Calculated properties

YSc<sub>2</sub>InN<sub>4</sub> in Cmmm | DFT-r2SCAN | average volume per atom 13 Å³ per atom
hexagonal BaBr<sub>2</sub> | r2SCAN+D3(BJ)-ATM | average volume per atom 34 Å³ per atom; vs measured: BaBr2 (Pnma): volume 33.90 Å³/atom (diffraction)
Rb<sub>5</sub>NaC<sub>2</sub>O<sub>6</sub>F<sub>2</sub> in Pm | DFT-PBEsol | average volume per atom 18 Å³ per atom
Nb<sub>2</sub>Ru<sub>4</sub>Mo<sub>3</sub> in P-3m1 | DFT-r2SCAN | average volume per atom 15 Å³ per atom
In<sub>4</sub>Al<sub>2</sub>AsSb<sub>5</sub> in P3m1, under biaxial strain of +2% in the (0001) plane | DFT-PBEsol | average volume per atom 33 Å³ per atom
CdGa<sub>2</sub>Se<sub>4</sub> in P-42m | DFT-r2SCAN | average volume per atom 26 Å³ per atom; vs measured: CdGa2Se4 (I-4): volume 25.28 Å³/atom (diffraction)
Sr<sub>4</sub>Zn in I4/m | DFT-PBEsol | average volume per atom 42 Å³ per atom
CaZn<sub>2</sub>P<sub>2</sub> in P-3m1 | DFT-r2SCAN | average volume per atom 19 Å³ per atom; vs measured: volume 19.31 Å³/atom (diffraction)
PdPtSb<sub>2</sub> in P-3m1 | DFT-HSE06 | average volume per atom 21 Å³ per atom
CoPdAg<sub>2</sub>In in P3m1 | DFT-r2SCAN | average volume per atom 18 Å³ per atom
NbN in R3m | DFT-r2SCAN | average volume per atom 11 Å³ per atom; vs measured: NbN (Fm-3m): volume 10.52 Å³/atom (diffraction)
YAuAl<sub>2</sub> in Cmcm | DFT-PBEsol | average volume per atom 19 Å³ per atom